Calculated properties

When MoFe₂Na₂O₅ in P1̄ is calculated with r2SCAN+U, the largest atomic moment is 4.02 μB, the magnetisation is 0.00 T and the lead of parallel spins over the best other order is -72 meV per magnetic atom.

When Mn(NH3)H2 in C2/m is calculated with r2SCAN+rVV10, the largest atomic moment is 3.43 μB, the magnetisation is 0.00 T and the lead of parallel spins over the best other order is -147 meV per magnetic atom.

When Pd₂ULi₂ in I4/mmm is calculated with DFT (r2SCAN), the largest atomic moment is 2.35 μB, the magnetisation is 0.00 T, the size of the spin polarisation at Fermi level is 0.0 % and the lead of parallel spins over the best other order is -47 meV per magnetic atom.

When Cu₃CaSi₄O₁₂ in Im3̄ is calculated with DFT (r2SCAN), the largest atomic moment is 0.69 μB, the magnetisation is 0.21 T and the lead of parallel spins over the best other order is 1 meV per magnetic atom.

As measured, CsNiCl3 (P63/mmc) has an ordered moment of 1.05 μB (for Ni, extrapolated to 0 K). We ran r2SCAN+U on cesium nickel trichloride (CsNiCl₃) in P6₃/mmc and found that its largest atomic moment is 1.68 μB, its magnetisation is 0.00 T and its lead of parallel spins over the best other order is -3 meV per magnetic atom.

As measured, ZnFe2O4 (Fd-3m) has an ordered moment of 4 μB (for Fe, 4.2 K). As measured, ZnFe2O4 (spinel, Fd-3m) has a saturation magnetisation of 0.276 T (film, nanostructure, sputtered, annealed 300 C in air, nanocrystalline, cation-disordered, field in plane). When ZFO (ZnFe₂O₄) in I4̄2d is calculated with r2SCAN+U, the largest atomic moment is 3.74 μB, the magnetisation is 0.00 T and the lead of parallel spins over the best other order is -237 meV per magnetic atom.

We ran r2SCAN+U on RbFeTiO4 in P321 and found that its largest atomic moment is 3.66 μB, its magnetisation is 0.00 T and its lead of parallel spins over the best other order is -284.1 meV per magnetic atom.

We ran DFT-PBEsol on Co₂SrP₂ in I4/mmm (remark: the magnetic order is undecided) and found that its largest atomic moment is 0.33 μB, its magnetisation is 0.10 T, its size of the spin polarisation at Fermi level is 33 % and its lead of parallel spins over the best other order is 1 meV per magnetic atom.

When Fe₂Ra₂OS₂F₂ in I4/mmm is calculated with DFT (r2SCAN), the largest atomic moment is 3.29 μB, the magnetisation is 0.00 T and the lead of parallel spins over the best other order is -39 meV per magnetic atom.

When AlRu₃Ti₃Ge₂ in P6̄2m is calculated with DFT (r2SCAN), the largest atomic moment is 0.22 μB, the magnetisation is 0.00 T, the size of the spin polarisation at Fermi level is 0.0 % and the lead of parallel spins over the best other order is -1 meV per magnetic atom.

We ran DFT (r2SCAN) on Pd₃Ag₃O₈ in R3̄m (remark: the magnetic order is undecided) and found that its largest atomic moment is 0.05 μB, its magnetisation is 0.04 T, its size of the spin polarisation at Fermi level is 36 % and its lead of parallel spins over the best other order is 0.8 meV per magnetic atom.

When Fe₂OF₄ in Ima2 is calculated with r2SCAN+U, the largest atomic moment is 4.07 μB, the magnetisation is 0.00 T and the lead of parallel spins over the best other order is -222 meV per magnetic atom.

When Cr₂Tl₃Rb₃Se₆ in P6̄2m is calculated with DFT-PBE, the largest atomic moment is 2.70 μB, the magnetisation is 0.00 T and the lead of parallel spins over the best other order is -75 meV per magnetic atom.

We ran DFT (r2SCAN) on WUB₄ in Cmmm and found that its largest atomic moment is 1.58 μB, its magnetisation is 0.00 T, its size of the spin polarisation at Fermi level is 0.0 % and its lead of parallel spins over the best other order is -24.7 meV per magnetic atom.

We ran DFT (r2SCAN) on Cu₂CsF₇ in P2/c and found that its largest atomic moment is 1.10 μB, its magnetisation is 0.00 T and its lead of parallel spins over the best other order is -206 meV per magnetic atom.

When CoSm₂BaO₅ in Immm is calculated with r2SCAN+U (remark: 4f moments left out), the largest atomic moment is 2.46 μB, the magnetisation is 0.00 T and the lead of parallel spins over the best other order is -53 meV per magnetic atom.

When RhMn₃Sc₂ in Cmcm is calculated with DFT (r2SCAN), the largest atomic moment is 3.41 μB, the magnetisation is 0.00 T, the size of the spin polarisation at Fermi level is 0.0 % and the lead of parallel spins over the best other order is -240 meV per magnetic atom.

We ran DFT (r2SCAN) on FeMoI5 in Cmme (remark: the magnetic order is undecided) and found that its largest atomic moment is 3.47 μB, its magnetisation is 0.00 T and its lead of parallel spins over the best other order is -85 meV per magnetic atom.

We ran DFT (r2SCAN) on Cr₅RbTe₂Se₆ in C2/m and found that its largest atomic moment is 2.96 μB, its magnetisation is 0.52 T and its lead of parallel spins over the best other order is 8 meV per magnetic atom.

We ran DFT (r2SCAN) on Ni₃Fe₂La in Cmmm and found that its largest atomic moment is 2.89 μB, its magnetisation is 0.83 T, its size of the spin polarisation at Fermi level is 57 % and its lead of parallel spins over the best other order is 27 meV per magnetic atom.

We ran r2SCAN+rVV10 on EuGaF5 in P21 (remark: the magnetic order is undecided) and found that its largest atomic moment is 6.81 μB, its magnetisation is 0.95 T and its lead of parallel spins over the best other order is 0.0 meV per magnetic atom.

We ran DFT (r2SCAN) on UOs2BeSi in P4/nmm and found that its largest atomic moment is 1.97 μB, its magnetisation is 0.31 T, its size of the spin polarisation at Fermi level is 46 % and its lead of parallel spins over the best other order is 53.8 meV per magnetic atom.

We ran DFT-PBE on URbSe₂ in R3̄m and found that its largest atomic moment is 2.53 μB, its magnetisation is 0.28 T, its size of the spin polarisation at Fermi level is 100 % and its lead of parallel spins over the best other order is 1 meV per magnetic atom.

We ran r2SCAN+U on Sr2GdMoO6 in P21/c and found that its largest atomic moment is 6.82 μB, its magnetisation is 0.00 T and its lead of parallel spins over the best other order is -3 meV per magnetic atom.